Calculated properties

Calculations on As2 Te3 [#12] with revPBE+D3(BJ) (remark: without LO-TO splitting) yield a top zone-centre optical mode of 195 1/cm. When it is measured, the highest zone-centre phonon is 200 cm⁻¹ (alpha, monoclinic, powder, 300 K, Raman spectroscopy).
Calculations on B1 Ga1 N3 Y1 [#156] with PET-OMAD-S (machine-learned potential) (remark: without LO-TO splitting) yield a top zone-centre optical mode of 1174 1/cm.
Calculations on orthorhombic tridymite (SiO2) [#20] (+2% biaxial strain parallel to (001)) with non-SCC DFTB (tight binding) (remark: without LO-TO splitting) yield a top zone-centre optical mode of 1242 1/cm. In the lab, unstrained SiO2 (rutile (stishovite), P42/mnm) shows a highest zone-centre phonon of 967 cm⁻¹ (Raman scattering).
Calculations on niobium sulfide (NbS2) [#164] with GFN1-xTB (tight binding) (remark: without LO-TO splitting) yield a top zone-centre optical mode of 354 1/cm. As measured, NbS2 (3-layer polytype, R3m) has a highest zone-centre phonon of 450 cm⁻¹ (Raman spectroscopy).